Calculated properties

1. Sc4PdPtCd2Zn4 (Cm): PBE+rVV10L (remark: doubtful: it includes the strain energy of another functional's geometry) ΔHf -0.47 eV per atom
2. LaYO3 (P3m1): MACE-MPA-0+D3(BJ) (machine-learned potential) ΔHf -3.69 eV per atom
3. Zn6S4SeTe (P3m1), Te-site Bi, 1-in-4 replacement: DFT-PBEsol (remark: doubtful: the moment doesn't fit the electron count, so bands are partly filled on this k-mesh) M_tot per cell 0.612 Bohr magnetons, largest local magnetic moment (spin contribution) 0.163 Bohr magnetons
4. diamond cubic silicon, (001) face, H-capped slab of thickness 10.9 Å: DFT (LDA) ionization potential (IP) 5.13 eV
5. In4Al4As7Sb (Pm), Se substituting for As (site 6 of 7), 1 in 14: SevenNet-l3i5 (machine-learned potential) substitution energy E_sub -0.44 eV
6. ordered Hf0.25Zr0.75O2 (I-42m): mBJ calculated widest band gap in the vicinity of the Fermi level 5.186 eV, calculated energy gap between occupied and unoccupied states 5.186 eV
7. fcc iron (Fm-3m): MEAM (force field) (remark: not the ground state) volume 11.8 Å3/atom [expt.: volume = 11.58 Å³/atom (diffraction)]
8. 3R-niobium diselenide, nanosheet, 2-layer: MS2 N(E) within ~0.2 eV of EF 0.851 states/eV per atom
9. Ti4FeCo5Ga2 (Amm2): DFT-PBE calculated energy gap 0.00 eV
10. Sr2Pd3AuGe4 (C222): SCAN (remark: doubtful: it includes the strain energy of another functional's geometry) ΔHf -0.77 eV per atom
11. cobalt metastannate (CoSnO3) (R-3): DFT-PBEsol a 5.252 Å, lattice parameter c 14.06 Å, crystallographic density Dx 6.691 g/cm³, nearest-neighbor distance averaged over all atoms 2.040 Å, average bond length from Co to its 6 closest atoms 2.105 Å
12. chalcopyrite ZnSnAs2 (I-42d), (110) surface, 10.3 Å film: DFT (r2SCAN) ionization potential (IP) 5.09 eV